{"compound": "WP (tungsten phosphide)", "space_group": "No. 109", "method": "r2SCAN meta-GGA", "volume [Å³ per atom]": 14.5, "experiment": "WP (Pnma): volume = 14.39 Å³/atom (diffraction)"}
{"compound": "ScSb3Se6", "space_group": "No. 166", "system": "+1% (0001) biaxial strain, out-of-plane dimension fixed", "method": "rev-vdW-DF2", "remark": "doubtful: the gap is so narrow that the bands may be crossed or inverted", "calculated smallest direct gap [eV]": 0.169}
{"compound": "Ca4RuO6", "space_group": "No. 167", "system": "uniaxially strained by -1.6% along [0001]", "method": "HSE06 hybrid DFT", "largest spin moment on one atom [μB]": 1.560}
{"compound": "Cd6S5Se", "space_group": "No. 157", "method": "r2SCAN meta-GGA", "calculated smallest direct gap [eV]": 1.509}
{"compound": "Nb2TaSiGe5", "space_group": "C2", "system": "+2.4% biaxial strain in the (001) plane", "method": "r2SCAN meta-GGA", "longest distance from Nb to its first shell of neighbours [Å]": 2.963, "strain normal to the (001) plane [%]": -0.762}
{"compound": "KH2PO3Se", "space_group": "Cm", "method": "WC", "volume [Å³ per atom]": 15.0}
{"compound": "MnP-type PdSn", "system": "uniaxially strained by +0.8% along [010]", "method": "r2SCAN meta-GGA", "lattice constant a [Å]": 6.128, "lattice constant b [Å]": 3.946, "lattice constant c [Å]": 6.462, "density [g/cm³]": 9.569, "mean distance to the nearest neighbour [Å]": 2.668, "shortest distance from Sn to its first shell of neighbours [Å]": 2.668, "experiment": "PdSn (Pnma): a = 6.13, b = 3.87, c = 6.32 Å (diffraction, on the paper's own axes)"}
{"compound": "YRu2Cd3", "space_group": "P6/mmm", "system": "at 10 GPa", "method": "DFT (PBEsol)", "volume [Å³ per atom]": 18.1}
{"compound": "K4Cd4As2BiSb", "space_group": "I4mm", "system": "-1.2% biaxial strain in the (110) plane", "method": "DFT (PBEsol)", "volume [Å³ per atom]": 28.8}
{"compound": "WMoN2", "space_group": "No. 187", "system": "keeping the NbMoN2 lattice", "method": "PBEsol+DMFT", "largest lasting moment of a d shell in the paramagnet [μB]": 0.145, "largest instantaneous moment of a d shell [μB]": 1.722, "mass enhancement of the quasiparticles": 1.094}
{"compound": "Cs2RhI5", "space_group": "No. 123", "method": "SCAN+rVV10", "calculated band gap [eV]": 0.00}
{"compound": "Cs2ZnClI3", "space_group": "No. 71", "method": "HSE06 hybrid DFT", "calculated band gap [eV]": 2.74}
{"compound": "YNi3Si2", "space_group": "No. 191", "method": "r2SCAN meta-GGA", "formation energy [eV per atom]": -0.73}
{"compound": "MgPb2SnTe3S", "space_group": "No. 6", "method": "PET-MAD-S 1.6 (machine-learned potential)", "remark": "without LO-TO splitting", "highest zone-center phonon frequency [cm⁻¹]": 261}
{"compound": "AlGeTe3", "space_group": "No. 11", "system": "keeping the InGeTe3 lattice", "method": "DFT (PBEsol)", "calculated band gap [eV]": 0.00}
{"compound": "FeRu6Sb", "space_group": "No. 123", "method": "PET-OMat-S (machine-learned potential)", "formation energy [eV per atom]": 0.20}
{"compound": "AgCu5", "space_group": "No. 189", "method": "r2SCAN meta-GGA", "calculated band gap [eV]": 0.00}
{"compound": "MoCr4Al", "space_group": "F-43m", "method": "DFT (PBEsol)", "density of states within about 0.2 eV of the Fermi level [states/eV per atom]": 0.623, "shear modulus (Hill average) [GPa]": 105.8, "Young's modulus (Hill average) [GPa]": 276.9, "elastic constant C11 [GPa]": 369.3, "elastic constant C12 [GPa]": 178.1, "elastic constant C44 [GPa]": 113.1}
{"compound": "HfZr3Co4Pt4In4", "space_group": "P-43m", "method": "r2SCAN meta-GGA", "calculated band gap [eV]": 0.00}
{"compound": "Zn3SnHg2S6", "space_group": "No. 1", "system": "uniaxially strained by -1.2% along [100]", "method": "HSE06 hybrid DFT", "longest distance from Sn to its first shell of neighbours [Å]": 2.912, "mean transverse strain [%]": 0.498}
{"compound": "A15 Mo3Si", "space_group": "Pm-3n", "method": "r2SCAN meta-GGA", "remark": "doubtful", "density of states within about 0.2 eV of the Fermi level [states/eV per atom]": 0.470}
{"compound": "PbSnZnSe3", "space_group": "No. 107", "system": "P = 4 GPa", "method": "BLYP", "remark": "doubtful: the average over energy may be far from the value at the Fermi level itself, and can even change the other way", "density of states within about 0.2 eV of the Fermi level [states/eV per atom]": 0.131}
{"compound": "BiPbF7", "space_group": "No. 2", "method": "rVV10", "remark": "without LO-TO splitting", "highest zone-center phonon frequency [cm⁻¹]": 500}
{"compound": "PbBeZn2Te4", "space_group": "No. 156", "method": "DFT (PBEsol)", "volume [Å³ per atom]": 29.8}
{"compound": "B2 WMo", "space_group": "Pm-3m", "system": "-1% biaxial strain in the (001) plane", "method": "optB88-vdW", "density of states within about 0.2 eV of the Fermi level [states/eV per atom]": 0.510, "mean Fermi velocity [10⁵ m/s]": 6.389, "energy relative to the unstrained cell [meV/atom]": 5.216, "mean in-plane stress, positive in tension [GPa]": -5.529}
{"compound": "Pb2FeNbO6", "space_group": "No. 225", "method": "MS0", "remark": "not the ground state; doubtful", "volume [Å³ per atom]": 12.1}
{"compound": "FePSe", "space_group": "No. 14", "system": "uniaxially strained by -0.75% along [001]", "method": "HSE06 hybrid DFT", "longest distance from P to its first shell of neighbours [Å]": 2.325, "mean transverse strain [%]": 0.110}
{"compound": "lakargiite (calcium zirconium oxide)", "system": "uniaxially strained by -0.8% along [010]", "method": "HSE06 hybrid DFT", "calculated smallest direct gap [eV]": 5.572, "median energy of the optical transitions [eV]": 9.999}
{"compound": "Ga2AlNAs2", "space_group": "P3m1", "method": "DFT (PBEsol)", "volume [Å³ per atom]": 18.7}
{"compound": "Mg3Hg3Se5Te", "space_group": "No. 156", "method": "HSE06 hybrid DFT", "calculated smallest direct gap [eV]": 0.329}
{"compound": "Ag2CuPO4", "space_group": "No. 1", "system": "uniaxially strained by +1.6% along [001], zero transverse strain", "method": "r2SCAN meta-GGA", "mean electron effective mass [electron masses]": 0.92}
{"compound": "TiSeHBr", "space_group": "No. 160", "system": "keeping the HfSeHBr lattice", "method": "HSE06+D3(BJ)", "calculated band gap [eV]": 1.72}